DFT results

## zinc-blende beryllium selenide (F-43m)
DFT-HSE06 results
calculated widest DOS gap near the Fermi level EF: 3.525 eV
calculated HOMO-LUMO energy gap ΔEHL: 3.525 eV
experiment: band gap = 4.2 eV

## MnHfSb2 (P-3m1)
BLYP results
net magnetic moment μ: 0.84 Bohr magnetons per atom

## In2Se5 (I4/m)
DFT-r2SCAN results
V/N: 28.1 Å³ per atom

## tetragonal Zr3Au2In (P4/mmm), (110) facet, 8.7 Å thick film
DFT-PBEsol results
work function Φ: 3.93 eV

## InBi (P63mc)
DFT-r2SCAN results
density of electronic states g(E) within roughly 0.2 eV on either side of the Fermi level: 0.044 states/eV per atom

## hcp metallic silver (P6_3/mmc)
PET-OMAD-S (machine-learned potential) results
V/N: 16.6 Å³ per atom
experiment: volume = 17.81 Å³/atom (diffraction)

## Sb2SeS2, isolated sheet
DFT (LDA) results
electron effective mass: 0.18 m_e

## CaRhGe2 (C2/m), neutral Ge vacancy (site 3 of 3), 32-atom cell
WC results
density of electronic states g(E) within roughly 0.4 eV on either side of the Fermi level: 0.503 states/eV per atom

## trigonal CoAs2O6 (P-31m)
DFT-r2SCAN results
remark: not the ground state
net magnetic moment μ: 0.33 Bohr magnetons per atom

## rhombohedral CaYSeS (R3m)
DFT-r2SCAN results
length of lattice vector a: 4.012 Å
lattice constant c: 20.03 Å

## orthorhombic Mg6Ir (Cmcm), neutral point defect C_i, 42-atom simulation cell, Ir-rich chemical potentials
PET-OMAD-S (machine-learned potential) results
ΔEf: 1.36 eV

## Heusler TiCo2Al, (110) facet, 4.1 Å thick film
DFT (LDA) results
density of electronic states g(E) within roughly 0.2 eV on either side of the Fermi level: 0.700 states/eV per atom
largest atomic spin magnetic moment: 0.000 Bohr magnetons